| compound | space group | experiment | functional | volume [Å³/atom] |
|---|---|---|---|---|
| CuSbCl4 | I41/a | - | DFT (r2SCAN) | 23 |
| tetragonal Tl2PdSnSe4 | #140 | - | DFT (r2SCAN) | 28 |
| hexagonal Sc2Ni3As | #194 | - | DFT (PBE) | 14 |
| ZrCl2 | Pnma | ZrCl2 (R3m): volume = 21.33 Å³/atom (diffraction) | r2SCAN+D3 | 22 |
| monoclinic K2AgCuF6 | #14 | - | r2SCAN+rVV10 | 14 |
| rhombohedral BiAlTe3 | #160 | - | r2SCAN+rVV10 | 34 |
| 2H-LiNbS2 | P63/mmc | volume = 15.49 Å³/atom (diffraction) | DFT (r2SCAN) | 16 |
| orthorhombic ZrTi3Rh4 | #65 | - | DFT (r2SCAN) | 15 |
| YZrCl7 | R3 | - | r2SCAN+D4 | 30 |
| KSr3VAs4 | R3m | - | DFT (PBE) | 30 |
| Na5BiO4 | Cm | - | DFT (r2SCAN) | 16 |
| Hf2TaB6 | P6/mmm | - | DFT (PBE) | 10 |
| rhombohedral scandium sulfate (Sc2(SO4)3) | #167 | volume = 14.46 Å³/atom (diffraction) | DFT (r2SCAN) | 15 |
| 1T'''-molybdenum disulfide | - | MoS2 (R3m): volume = 17.61 Å³/atom (diffraction) | r2SCAN+rVV10 | 18 |
| tetragonal KAuSe2 | #127 | volume = 27.16 Å³/atom (diffraction) | HSEsol | 27 |
| tetragonal Sr3Cu2O4I2 | #139 | - | r2SCAN+rVV10 | 19 |
| tetragonal ScMnH8 | #111 | - | DFT (r2SCAN) | 6 |
| spinel copper cobalt sulfide | - | volume = 15.14 Å³/atom (diffraction) | DFT (r2SCAN) | 15 |
| orthorhombic antiperovskite Ca3AsN | - | volume = 21.59 Å³/atom (diffraction) | r2SCAN+rVV10 | 21 |
| NiTiN2 | R-3m | - | DFT (r2SCAN) | 9 |
| Al3CrO6 | R32 | - | DFT (PBE) | 9 |
| monoclinic Cu5Fe2Cr3O10 | #12 | - | r2SCAN+U | 11 |
| triclinic CsNiF6 | #2 | - | r2SCAN+U | 16 |
| monoclinic Tl3CrBrCl4 | #15 | - | r2SCAN+U+rVV10 | 27 |